DFT results

Pb₃NdAlTi₃O₁₂ (R3c, #161), substitutional Sc impurity at the Ti site
functional: the study of a defect (r²SCAN, against HSE06's band edges)
defect's formation energy in mid-gap, under the growth that favours it: -0.13 eV

BiAsO₄ (I4₁/amd, #141)
functional: r²SCAN
electronic permittivity by r2SCAN: 4.41

IrCuB (Fdd2, #43)
functional: r²SCAN
shear modulus: 72 GPa
Young's modulus: 193 GPa

Heusler Fe₂TiSn (Fm-3m, #225)
functional: r²SCAN
energy of formation: -0.1 eV/atom

Pd₅As (C2/m, #12)
functional: r²SCAN
mean surface energy of the equilibrium shape: 1.38 J/m²
share of the equilibrium shape on its main form of face: 22 %
flatness of the equilibrium shape: 1.02
elongation of the equilibrium shape: 1.01
sphericity of the equilibrium shape: 0.96
formation energy of a 5 nm particle: -0.110 eV per atom

Hg₁₀TiGe₄Te₂₀ (I-4, #82)
functional: r²SCAN+rVV10
density: 7.10 g/cm³
energy above competing phases: 28 meV/atom
cohesive energy: 2.41 eV/atom

BaCaSiO₄ (P3, #143)
functional: PBEsol ΔSCF, scaled to measurement
remark: in a strongly distorted host
estimated energy of Ce³⁺'s lowest 4f-5d absorption: 3.28 eV

SrLa₁₅Ni₈O₂₄F₁₆ (P1, #1)
functional: r²SCAN+U
energy of formation: -3.3 eV/atom

CoRu15Si16 (Fm-3m)
functional: r²SCAN
largest atomic moment: 1.15 μB
magnetisation: 0.00 T
size of the spin polarisation at Fermi level: 0.00 %
lead of parallel spins over the best other order: -7 meV per magnetic atom

MnIrTe4 (P2/m)
functional: r²SCAN
energy of formation: -0.3 eV/atom

Ni3Pt2In2Ga8 (R-3m)
functional: r²SCAN
volume: 17 Å³/atom

ScMg₂Rh₂ (I4/mmm, #139)
functional: r²SCAN
net moment: 0.0 μB/atom

Li2BeGeSe4 (I-4), (100) surface, against: water
functional: HSE06, as a correction to r²SCAN+rVV10
remark: a learned potential puts a cut that couldn't be used 0.05 J/m² lower
ionisation energy by HSE06: 6.74 eV
electron affinity by HSE06: 3.89 eV

Cs3ZrNbAs4 (P212121)
functional: HSE
calculated band gap: 0.9 eV

Ba₂Sc₆Te₉ (P-62m, #189)
functional: r²SCAN
volume: 32 Å³/atom

NaSn₂I₅ (Cmcm, #63)
functional: DD-RSH-CAM with spin-orbit coupling
calculated excess of the least direct gap over the band gap by DD-RSH-CAM: 0.00 eV